We ran strained cells' levels (r2SCAN, without spin-orbit coupling) on BaIn2Sb4 (Pnma, no. 62) (temperature: 900, bands: hse06, carriers: holes, doping: 19) and found that its deformation potential E_def of the valence band is 1.3 eV.
When ZnPt3O6 (Cmmm, no. 65) is calculated with r2SCAN+rVV10, the Debye average elastic wave velocity (v_m) is 2.73 km/s, the max. P-wave velocity V_P over all directions is 5.97 km/s, the lowest elastic wave velocity along any direction is 1.23 km/s, the acoustic impedance Z (polycrystal) is 59.5 MRayl and the minimum lattice thermal conductivity at 300 K (Cahill model) is 1.00 W m⁻¹ K⁻¹.
When Ti4ZnGa5 (P4/m, no. 83) is calculated with anisotropic Eliashberg theory in r2SCAN, the T_c (anisotropic Eliashberg, r2SCAN, any SOC correction included) is 0.0 K.
When Ca4AsCl5 (Cmmm, no. 65) is calculated with r2SCANh, of the electrons alone, at long wavelengths, the optical anisotropy Δn is 0.039 and the optical index n is 1.839.
When Ag2Al2SeS3 (C2) is calculated with HSE06, the highest Γ-point phonon frequency without LO–TO splitting (HSE06) is 437 cm^-1, the Raman scattering efficiency of the strongest peak in the 150–450 cm⁻¹ range (HSE06) is 368.2 10⁻⁹ per cm and steradian, the HSE06 differential Raman cross section per unit volume summed over all non-LO lines between 150 and 450 cm⁻¹ is 620.8 10⁻⁹ per cm and steradian, the area of the dominant Raman band in the 150–450 cm⁻¹ window normalised to the whole-spectrum area, from the HSE06 hybrid functional is 43 % and the position of the strongest Raman peak between 150 and 450 cm⁻¹ (HSE06) is 270 cm^-1.
When AgZn2GaSe4 (I-42m, no. 121) is calculated with r2SCANh, the calculated VBM–CBM gap is 1.9 eV.
We ran r2SCAN on FeCrTeO6 (110) (P-421m, no. 113) and found that its surface energy σ is 1.1 J/m2.
We ran AMSET without the carriers' screening of phonons (r2SCAN's bands fitted to HSE06's, with spin-orbit coupling) on ordered Mg0.125Zn0.875O (P3m1, no. 156) and found that its μ_p at 900 K from AMSET is 1 cm²/Vs, its AMSET-calculated p-type power factor maximized over carrier concentration at 900 K is 6.7 μW/(cm K²), its thermoelectric power from AMSET for 10¹⁹ holes/cm³ at 900 K is 586 μV K⁻¹, its p-type zT_max at 900 K for an assumed κ_lat is 0.48, its hole drift mobility along the second-best axis at T = 900 K from AMSET is 1 cm²/Vs and its Fröhlich scattering rate for holes in the pristine material at 900 K is 580.4 per ps.
We ran r2SCAN+U on CuGaO3 (R-3) and found that its largest site-resolved magnetic moment is 1.00 μB, its net magnetization is 0.00 T and its FM stabilisation energy against the most favourable competing order is -4.8 meV per magnetic atom.
As measured, BaSi2O5 (Pnma) has a volume of 15.05 Å³/atom (diffraction). When barium disilicate (Pnma, no. 62) is calculated with r2SCAN, the average volume per atom is 15 Å^3/atom.
We ran r2SCAN on AgZn2InS4 (I-42m, no. 121) and found that its BTE-calculated LTC along the a axis at 300 K using r2SCAN is 3.86 W m⁻¹ K⁻¹, its phonon thermal conductivity along b at 300 K from r²SCAN Boltzmann transport calculations is 3.86 W m⁻¹ K⁻¹, its κ_ph ∥ c (300 K, BTE, r2SCAN) is 3.51 W m⁻¹ K⁻¹, its phonon mean free path at which the normalized cumulative κ_L reaches 0.5 (BTE with r2SCAN, T = 300 K) is 58.2 nm, its average LTC at 300 K excluding isotope scattering, from r2SCAN Boltzmann transport calculations is 3.79 W m⁻¹ K⁻¹ and its proportion of heat-carrying phonon scattering due to four-phonon interactions in an r2SCAN BTE calculation at 300 K is 26.6 %.
When ZnTe (F-43m) is measured, the thermal conductivity is 18 W/(m K) (300 K, lattice part) and the thermal conductivity is 18 W/(m K) (300 K). We ran Boltzmann equation in PET-MAD, on a structure that the potential relaxed and DFT didn't on zinc telluride (F-43m, no. 216) (temperature: 300) and found that its coherence fraction κ_C/κ_L at 300 K (MLIP, BTE) is 1.00 %, its relative contribution of four-phonon processes to the scattering of heat-carrying modes at 300 K, from the Boltzmann transport equation with a machine-learned potential is 23.6 %, its Λ at κ_cum/κ_L = 0.5 (MLP-based phonon BTE, 300 K) is 759.1 nm, its aa component of the lattice thermal conductivity tensor at 300 K (phonon Boltzmann equation, ML interatomic potential) is 28.28 W m⁻¹ K⁻¹, its MLIP-based phonon thermal conductivity in the b direction at 300 K from Boltzmann transport theory is 28.28 W m⁻¹ K⁻¹ and its c-axis phonon thermal conductivity κ_ph at T = 300 K (Boltzmann transport equation, MLFF) is 28.28 W m⁻¹ K⁻¹.
When BiAl(BO3)2 (R-3, no. 148) is calculated with r2SCAN, the E_f is -2.5 eV per atom.
We ran HSE06 on Cu2GaBS4 (I-42m, no. 121) and found that its calculated VBM–CBM gap is 1.9 eV.
When HfCrB4 (P6/mmm, no. 191) is calculated with r2SCAN, the average volume per atom is 9 Å^3/atom.
We ran r2SCAN, of the electrons alone, at long wavelengths on discandium trisulfide (Fddd, no. 70) and found that its optical anisotropy Δn is 0.044 and its optical index n is 2.660.
When gold sesquioxide (Fdd2, no. 43) is calculated with Boltzmann equation in r2SCAN, the proportion of κ_L due to wave-like phonon tunnelling at 300 K (Boltzmann equation, r2SCAN) is 1.25 %, the κ_L anisotropy (max/min) at 300 K from the r²SCAN phonon BTE is 2.67, the minimum over directions of the lattice thermal conductivity κ_l at 300 K from r2SCAN Boltzmann transport is 19.14 W m⁻¹ K⁻¹, the mean relative phonon linewidth at 300 K (BTE, r2SCAN) is 0.62 % and the average lattice thermal conductivity at 300 K (r2SCAN) is 36.28 W m⁻¹ K⁻¹.
When Ba3MgRe2O9 (P-3m1, no. 164) is calculated with Meep, on r2SCAN with the gap of HSE06, the extinction ratio of the wire-grid polariser at a wavelength of 193 nm is 9.8 dB and the optical transmission through the wire-grid polarizer (WGP) at 193 nm is 36 %.
When BiMn2O6 (P-31m) is calculated with r2SCAN, the FM stabilisation energy against the most favourable competing order is 4.8 meV per magnetic atom.
When CuV2Te4 (C2/m) is calculated with r2SCAN, the calculated VBM–CBM gap is 0.0 eV.
When Mg2Al3CrS8 (R-3m, no. 166) is calculated with Boltzmann equation in r2SCAN (remark: without scattering by spins), the κ_L anisotropy (max/min) at 300 K from the r²SCAN phonon BTE is 1.20, the minimum over directions of the lattice thermal conductivity κ_l at 300 K from r2SCAN Boltzmann transport is 11.52 W m⁻¹ K⁻¹ and the average lattice thermal conductivity at 300 K from the Boltzmann transport equation with r2SCAN is 12.27 W m⁻¹ K⁻¹.
When barium zinc oxide (P3121, no. 152) is calculated with HSE06, the total magnetic moment per atom is 0.0 μB/atom.
We ran r2SCAN on HfTi2C (Cmmm, no. 65) and found that its rigidity modulus is 77 GPa and its E-modulus is 194 GPa.
We ran an independent-particle absorption spectrum (r2SCAN, shifted to HSE06's gap) on MgP2 (Pna21, no. 33) (gap: HSE06, wavelength: 589, thickness: 500) and found that its calculated blueshift of the optical absorption onset from the electronic band gap is 0.28 eV, its 589 nm refractive index is 2.88 and its birefringence value (Δn) at λ = 589 nm is 0.297.
We ran r2SCAN+rVV10, from the Fermi surface on Heusler MgNi2Sb and found that its mean plasma energy ħω_p is 5.84 eV.
We ran PBEsol on Zr3Ni4As4 (Pm) and found that its E_f is -0.8 eV per atom.
When SrAg2Si2 (103) (I4/mmm, no. 139) is calculated with r2SCAN, the surface energy σ is 1.0 J/m2.
We ran r2SCAN on Ba3Bi2V3O14 (P-1, no. 2) and found that its E_f is -2.5 eV per atom.
When stannite-type Cu2CdGeTe4 (112) is calculated with r2SCAN (remark: may be polar), the surface energy σ is 0.4 J/m2.
We ran r2SCAN on TiTa3B8 (P6/mmm, no. 191) and found that its ρ is 10.46 g/cm3, its E_coh is 7.28 eV per atom and its total density of states (TDOS) at E_F is 0.26 per eV per atom.
We ran r2SCAN on potassium metastannate (Pnma, no. 62) and found that its E_f is -1.8 eV per atom.
When CsInS2 (C2/c, no. 15) is calculated with HSE06, the calculated minimum direct energy gap is 3.28 eV.